We ran DFT (r2SCAN) on neutral V_Si in trigonal Ca₃CuIn₃Si₂ in No. 157 (27-atom simulation cell) and found that its avg. 1NN radial relaxation around the defect (+ outward, − inward) is -0.004 Å and its maximum host-atom displacement is 0.093 Å.

We ran DFT (PBEsol) on the monoclinic ordered In₀.₂Ga₀.₈As₀.₈Sb₀.₂(010) surface in No. 8 (4.1 Å thick layer) and found that its theoretical direct band gap is 1.533 eV.

We ran DFT (r2SCAN) on Ir_Sn in tetragonal rutile SnO₂ (1-in-8 replacement) and found that its total spin magnetic moment of the cell is 1 μ_B and its largest local spin magnetic moment μ_spin is 0.563 μ_B.

When Sb_Sn in L21 TiNi₂Sn (1-in-8 replacement) is calculated with DFT-LDA, the DOS within ~0.4 eV of E_F is 0.653 states/eV per atom.

We ran HSE12s on 1T-Li₂NiO₂ and found that its largest local spin magnetic moment μ_spin is 1.755 μ_B.

We ran DFT (PBEsol) on a slab model of the (110) surface of Mg₃PdZn (around 9 Å in thickness, indices relative to the ordered structure's axes, outermost Mg exchanged for Al) and found that its DOS within ~0.2 eV of E_F is 0.353 states/eV per atom.

When neutral Zrᵢ in triclinic ordered Hf₀.₅Zr₀.₅S₀.₇₅Se₁.₂₅ in No. 1 (48-atom host supercell, chemical potentials taken from the elemental phases) is calculated with HSE06+D3(BJ) (remark: doubtful: it includes the strain energy of another functional's geometry), the formation enthalpy is -1.7 eV.

When HfRh6Al5 in C2/m is calculated with hybrid DFT (HSE06), the DOS within ~0.4 eV of E_F is 0.282 states/eV per atom.

We ran r2SCAN+rVV10 on ThCr2Si2-type RbCo₂Se₂ in No. 139 and found that its DOS within ~0.2 eV of E_F is 0.527 states/eV per atom, its spin polarization near the Fermi level is -59.81 % and its largest local spin magnetic moment μ_spin is 2.217 μ_B. In the lab, RbCo2Se2 (I4/mmm) shows an ordered moment of 0.59 μB (single crystal, for Co, SQUID-VSM magnetisation).

We ran hybrid DFT (HSE06) on neutral Mo_Ta in monoclinic Ta₂W₃Mo₂ in No. 12 (28-atom simulation cell) and found that its DOS within ~0.4 eV of E_F is 0.393 states/eV per atom.

We ran DFT-LDA on the monoclinic Ge₁₁C(100) surface in No. 5 (12.2 Å thick layer) (remark: doubtful: it includes the strain energy of another functional's geometry) and found that its surface energy is 0.8 J/m².

We ran r2SCAN+SOC on a neutral H interstitial in La3AlO in Pm-3m (40-atom cell) and found that its DOS within ~0.4 eV of E_F is 0.652 states/eV per atom.